DFT results

When La3RhSi3 (space group C2/m) is calculated with DFT (r2SCAN), the volume is 23.7 Å³ per atom.

We ran r²SCAN+U on Sr2FeRhO6 (space group Fm-3m) and found that its volume is 12.1 Å³ per atom.

When BaNiPdSn2 (space group I-4m2, tetragonal) is calculated with DFT (r2SCAN), the volume is 24.5 Å³ per atom.

We ran DFT (r2SCAN) on BaZnIn (space group C2/m, monoclinic) and found that its volume is 29.6 Å³ per atom.

We ran DFT (r2SCAN) on WFe22B6 (space group F-43m, cubic) and found that its volume is 10.4 Å³ per atom.

When AgPbBiCl6 (space group P-31c) is calculated with r²SCAN+rVV10, the volume is 28.6 Å³ per atom.

We ran DFT (r2SCAN) on Pd2Si (space group Pnma) and found that its volume is 14.2 Å³ per atom. As measured, Pd2Si (P-62m) has a volume of 13.94 Å³/atom (diffraction).

We ran DFT (r2SCAN) on ScPt2 (space group C2/m, monoclinic) and found that its volume is 16.4 Å³ per atom.

We ran DFT (r2SCAN) on Ag3Au2Zn4 (space group C2/m, monoclinic) and found that its volume is 15.7 Å³ per atom.

We ran r²SCAN+rVV10 on Cs3Np3ZrSe8 (space group R-3m, rhombohedral) and found that its volume is 34.6 Å³ per atom.

We ran r²SCAN+rVV10 on C16H22Cl2N2O6PdS2 (space group P-1) and found that its volume is 10.6 Å³ per atom.

When PaRuGa2 (space group P21/m, monoclinic) is calculated with DFT (r2SCAN), the volume is 18.1 Å³ per atom.

We ran DFT (r2SCAN) on Ir2Al3 (space group P-3m1) and found that its volume is 15.5 Å³ per atom.

We ran r²SCAN+rVV10 on BaPdSnBi (space group Cmcm) and found that its volume is 29.0 Å³ per atom.

We ran DFT (r2SCAN) on ScTiPd4Al2 (space group P4/mmm, tetragonal) and found that its volume is 15.5 Å³ per atom.

We ran DFT (r2SCAN) on YPtAu (space group I4mm) and found that its volume is 20.1 Å³ per atom.

When Y2FeGe2 (space group C2/m, monoclinic) is calculated with DFT (r2SCAN), the volume is 20.4 Å³ per atom.

We ran DFT (r2SCAN) on EuHfSi2O7 (space group C2, monoclinic) and found that its volume is 12.8 Å³ per atom.

When BaCaSn3 (space group P42/mmc, tetragonal) is calculated with DFT (r2SCAN), the volume is 33.0 Å³ per atom. In the lab, BaCaSn3 (Cmce) shows a volume of 32.46 Å³/atom (293 K, diffraction).

When C24H18CuN8O2 (space group P-1) is calculated with r²SCAN+rVV10, the volume is 9.4 Å³ per atom.

We ran r²SCAN+rVV10 on GaTaCl6 (space group R-3, rhombohedral) and found that its volume is 26.4 Å³ per atom.

We ran DFT (r2SCAN) on Fe4Pd15Sb (space group P4/mmm) and found that its volume is 14.8 Å³ per atom.

When Cu3Zn5 (space group P4/mmm, tetragonal) is calculated with DFT (r2SCAN), the volume is 12.8 Å³ per atom.

We ran DFT (r2SCAN) on Ca2PdCu4Ge3 (space group P-4m2, tetragonal) and found that its volume is 17.2 Å³ per atom.

We ran r²SCAN+rVV10 on Na2HgSI2 (space group Cmcm, orthorhombic) and found that its volume is 31.3 Å³ per atom.

When Sc2Se5O13 (space group P-1, triclinic) is calculated with r²SCAN+rVV10, the volume is 13.2 Å³ per atom.

When Ba6Sb2PBr3 (space group C2/m, monoclinic) is calculated with r²SCAN+rVV10, the volume is 40.1 Å³ per atom.

When KNa2CuF8 (space group P-1) is calculated with DFT (r2SCAN), the volume is 13.1 Å³ per atom.

We ran DFT (r2SCAN) on CrRh5P (space group P4/mmm, tetragonal) and found that its volume is 13.7 Å³ per atom.

When Sr4Pd3Cu (space group Pmm2, orthorhombic) is calculated with DFT (r2SCAN), the volume is 27.5 Å³ per atom.

We ran DFT (r2SCAN) on Ca9Ga10Nb2Si6O42 (space group P1) and found that its volume is 12.2 Å³ per atom.

We ran DFT (r2SCAN) on ScZrGa3 (space group Cmcm, orthorhombic) and found that its volume is 18.2 Å³ per atom.